First-principles data

| compound | symmetry | system | functional | remark | result | experiment |
|---|---|---|---|---|---|---|
| strontium tin antimonide (Sr2SnSb2) | P4/mbm | (100) slab, 12.3 Å slab | r²SCAN | - | mean distance to the closest neighbouring atom 3.115 Å; distance between the top and bottom atomic planes of the slab 10.64 Å; minimum interatomic distance 2.874 Å | - |
| YLaSbO2 | I4mm | substitutional C impurity at the O site (CO), 1 out of 10 | PBEsol | - | energy of substitution 8.87 eV | - |
| La3Sc2Ge3 | P63/mcm | - | PBEsol | - | density of states N(E) averaged over approximately E_F ± 0.4 eV 1.063 states/eV per atom | - |
| rhombohedral Sb2Te3 | R-3m | Nb substituting for Sb, 1 in 14 | HSE06 | - | net magnetic moment of the simulation cell (spin only) 2 μB; maximum local spin moment 1.446 μB | - |
| Sr2MnS2F2 | P-4m2 | neutral Sr-on-Mn antisite, 28-atom cell | PBEsol | - | net magnetic moment of the simulation cell (spin only) 5 μB; maximum local spin moment 3.885 μB | - |
| calcium lanthanum palladium arsenide (CaLaPd5As2) | P4/mmm | neutral As-on-Pd antisite defect (AsPd) (12-fold site), calculated in a cell of 36 atoms | PBEsol | - | density of states N(E) averaged over approximately E_F ± 0.4 eV 0.391 states/eV per atom | - |
| Sc-Hf-Al compound Sc9HfAl2 | P4/mmm | neutral Al vacancy defect (VAl), 24-atom supercell, elemental reference states | PET-OMat-S (machine-learned potential) | - | energy of formation 2.96 eV | - |
| rubidium nickel oxide (Rb3NiO2) | P42/mnm | substitutional Rh impurity at the Ni site (RhNi), 1 out of 4 | PBEsol | doubtful: two programs disagree under PBEsol | energy of substitution 0.67 eV | - |
| MnAl5 | P-62m | (10-10) surface, 8.1 Å film | PBEsol+DMFT | - | calculated electronic band gap 0.00 eV | - |
| calcium cobalt rhodium oxide (Ca3CoRhO6) | R-3c | neutral Co vacancy defect (VCo), calculated in a cell of 44 atoms | r²SCAN | doubtful: the run may have ended in a false, metastable or unconverged electronic or spin state | density of states N(E) averaged over approximately E_F ± 0.4 eV 0.400 states/eV per atom; spin polarization near the Fermi level -72.13 % | - |
| Rb2CdF4 | I4/mmm | - | PBEsol+D3 | without LO-TO splitting | top zone-centre optical mode 434 cm^-1 | - |
| perovskite VYO3 | Pnma | - | HSE06 | - | calculated electronic band gap 2.36 eV | band gap = 1.7 eV (perovskite, single crystal, RIXS at O K edge) |
| chromium bismuth selenide (Cr4BiSe8) | R-3m | substitutional Fe impurity at the Cr site (FeCr) (site 1 of 2), 1 out of 8 | sX-LDA | - | net magnetic moment of the simulation cell (spin only) 24.41 μB; maximum local spin moment 4.276 μB | - |
| antiperovskite SnSr3O | - | - | HSEsol | - | calculated HOMO-LUMO gap 0.102 eV | - |
| TiAl2 | I41/amd | Mg substituting for Al (next to 8 Al and 4 Ti), 1 in 16 | r2SCAN+SOC | - | density of states N(E) averaged over approximately E_F ± 0.4 eV 0.427 states/eV per atom | - |
| tin oxide (Sn3O4) | P21/c | substitutional Hf impurity at the Sn site (HfSn) (6-fold site), 1 out of 12 | HSE06 | doubtful: it includes the strain energy of another functional's geometry | energy of substitution -5.61 eV | - |
| Fe5Pt3PdNi | P4mm | - | SevenNet-l3i5 (machine-learned potential) | - | average volume per atom 13.8 Å³/atom | - |
| Ga7Te10 | R32 | Fe substituting for Te (site 1 of 5), 1 in 20 | LDA | - | calculated HOMO-LUMO gap 0.000 eV | - |
| calcium iron nitride (Ca2FeN2) | C2/m | (001) slab, 5.6 Å slab | PBEsol | not the ground state | electron work function 1.76 eV | - |
| CsRb2IrO4 | I-4m2 | - | PBEsol | - | maximum local spin moment 0.745 μB | - |
| zirconium titanium arsenide (ZrTiAs2) | R3m | neutral Ti vacancy defect (VTi), 28-atom supercell, elemental reference states | r²SCAN | - | energy of formation 2.45 eV | - |
| Mg-Sc-Zr compound MgScZr2 | P4mm | (110) slab, 11.1 Å slab | r2SCAN+SOC | doubtful: it includes the strain energy of another functional's geometry | surface energy σ 1.40 J m⁻² | - |
| orthorhombic SrSnO3 | Pnma | S substituting for O (5-fold site), 1 in 24 | r²SCAN | - | energy of substitution 3.89 eV | - |
| Ti-Nb compound TiNb3 | Fm-3m | substitutional Zr impurity at the Ti site (ZrTi), 1 out of 8 | v2-sregTM | - | density of states N(E) averaged over approximately E_F ± 0.4 eV 1.637 states/eV per atom | - |
| Fe-Ag-Pd-Cu compound FeAgPd5Cu2 | Fmm2 | - | EAM (force field) | - | average volume per atom 14.1 Å³/atom | - |
| Ba4La3YTe8 | R-3m | neutral Te vacancy (next to 3 Ba and 3 La), 32-atom cell | HSE06 | - | density of states N(E) averaged over approximately E_F ± 0.4 eV 0.452 states/eV per atom | - |
| Ni2LaGeN | C2/c | - | HSE06 | - | density of states N(E) averaged over approximately E_F ± 0.4 eV 0.385 states/eV per atom | - |
| L12 InPt3 | Pm-3m | substitutional Ta impurity at the In site (TaIn), 1 out of 8 | r²SCAN | - | a 4.008 Å; average bond length at the dopant site (12 nearest neighbors) 2.778 Å; atomic volume change ΔΩ/Ω_0 -0.495 % | - |
| Zr6CO2 (10-10) | P-31m | 19.5 Å slab | PBEsol | - | surface energy σ 1.74 J m⁻² | - |
| Mg4Au3As | R-3m | Ag substituting for Au (14-fold site), 1 in 12 | PBEsol | - | density of states N(E) averaged over approximately E_F ± 0.4 eV 0.279 states/eV per atom | - |
| Ag5Na7Sb4O16 | P2 | - | HSE06 | - | heat of formation -1.25 eV/atom | - |
| Ag3SeF2 | Immm | (010) surface, 10.3 Å film | HSE06 | - | calculated electronic band gap 0.00 eV | - |